Simulation summary

* triclinic LiZrC4 in P-1: GGA-PBEsol ρ_calc 3.497 g/cm^3, mean nearest-neighbour distance 1.597 Å, lattice constant a 3.498 Å, b-axis length 3.579 Å, unit-cell edge length c 6.092 Å, mean distance between the lithium site and the 10 closest atoms 2.556 Å
* B4 magnesium monosulfide, Cmc21 symmetry before relaxation: GGA-PBEsol ρ_calc 2.078 g/cm^3, mean nearest-neighbour distance 2.444 Å, lattice constant a 4.026 Å, unit-cell edge length c 6.418 Å, closest interatomic contact involving magnesium 2.444 Å [experimental value: MgS (NaCl type, Fm-3m): density = 2.66 g/cm³]
* rhombohedral silver cobaltite (AgCoO2) in R-3m: GGA-PBEsol ρ_calc 7.966 g/cm^3, mean nearest-neighbour distance 2.074 Å, lattice constant a 2.801 Å, unit-cell edge length c 18.30 Å, mean distance between the silver site and the 6 closest atoms 2.629 Å [experimental value: a = 2.873, c = 18.336 Å (3-layer polytype, powder)]
* rhombohedral carbon (C) in R-3m: rVV10 ρ_calc 2.181 g/cm^3, mean nearest-neighbour distance 1.426 Å, lattice constant a 2.470 Å, unit-cell edge length c 20.77 Å, closest interatomic contact involving carbon 1.426 Å [experimental value: C (lonsdaleite (hexagonal diamond), P63/mmc): density = 3.51 g/cm³ (calculated density)]